GaIn<sub>3</sub>Sb<sub>2</sub>P<sub>2</sub> (space group No. 38) by PBE+D3(BJ) -> formation energy -0.09 eV/atom
YAlO<sub>3</sub> (yttrium orthoaluminate) (space group No. 167), (11-20) surface plane, 8.0-Å-thick slab by PBE0@PBE -> ionization potential 8.05 eV
TaNbCo4 (space group F-43m) by DFT (LDA) -> density of states within about 0.4 eV of the Fermi level 1.474 states/eV per atom, largest spin moment on one atom 0.017 μB
Cd<sub>3</sub>S<sub>2</sub>Se (space group No. 164), Bi<sub>S</sub>, 25% Bi-doped by DFT (LDA) -> density of states within about 0.4 eV of the Fermi level 0.160 states/eV per atom
ZnTe (zinc telluride) (space group No. 216), (110) surface plane, 6.6-Å-thick slab by DFT-PBEsol (remark: doubtful: it includes the strain energy of another functional's geometry) -> surface energy 0.35 J/m2 [measured: surface energy 0.56 J/m² ((110) face, fracture energy, fracture experiments)]
(100) Ru<sub>2</sub>YSi<sub>2</sub> surface (space group No. 139), 6.2-Å-thick slab by DFT-PBE -> density of states within about 0.2 eV of the Fermi level 0.673 states/eV per atom
zinc-blende indium arsenide by PET-OMAD-S (machine-learned potential) -> shear modulus (Hill average) 26.31 GPa, Young's modulus (Hill average) 67.94 GPa, elastic constant C11 76.71 GPa, elastic constant C12 43.05 GPa, elastic constant C44 35.49 GPa, Poisson's ratio (Hill average) 0.291 [measured: shear modulus 28 GPa, Young's modulus 74 GPa, C11 83.29 GPa (single crystal, 293 K), C12 45.26 GPa (zinc blende, 300 K), C44 39.6 GPa, Poisson's ratio 0.28 (polycrystal)]
(100) NiCoHfSi<sub>2</sub> surface (space group No. 119), 7.4-Å-thick slab by DFT-PBE (remark: doubtful: it includes the strain energy of another functional's geometry) -> surface energy 2.32 J/m2
(11-20) SnSi<sub>3</sub> surface (space group No. 156), 6.0 Å film with H-terminated surfaces by DFT (LDA) -> electron affinity 3.19 eV
hcp Co (space group P63/mmc), (10-10) surface, 8.6 Å film by DFT-PBE -> surface energy 2.28 J/m2 [measured: Co (β (HCP), P63/mmc): mean surface energy 2.1 J/m²]
ZrTi2SnS8 (space group Pm), sheet, 2 layers by DFT (LDA) -> ionization potential 6.24 eV
Al<sub>5</sub>PAs<sub>4</sub> (space group No. 8) by DFT-PBEsol -> volume 22.4 Å³/atom
Ni<sub>4</sub>GeSi<sub>3</sub> (space group No. 6) by DFT-PBEsol -> lattice constant a 5.175 Å, lattice constant b 3.362 Å, lattice constant c 5.579 Å, density 6.700 g/cm³, mean distance to the nearest neighbour 2.278 Å, β of the conventional cell 90.07 °
Ni4FeRu3 (space group R-3m) by SevenNet-l3i5 (machine-learned potential) -> formation energy 0.13 eV/atom
A15 Nb3Ge (space group Pm-3n), As substituting for Ge, 1 in 8 by DFT-r2SCAN -> lattice constant a 5.142 Å, mean distance from the doped site to its 12 nearest neighbours 2.867 Å, change in volume per atom -0.123 %
Al<sub>3</sub>In<sub>2</sub>N<sub>5</sub> (space group No. 166), V<sub>N</sub><sup>0</sup> (site 3 of 3), 40-site supercell, all Δμ = 0 relative to the elemental phases by SevenNet-0 (machine-learned potential) -> formation energy 4.55 eV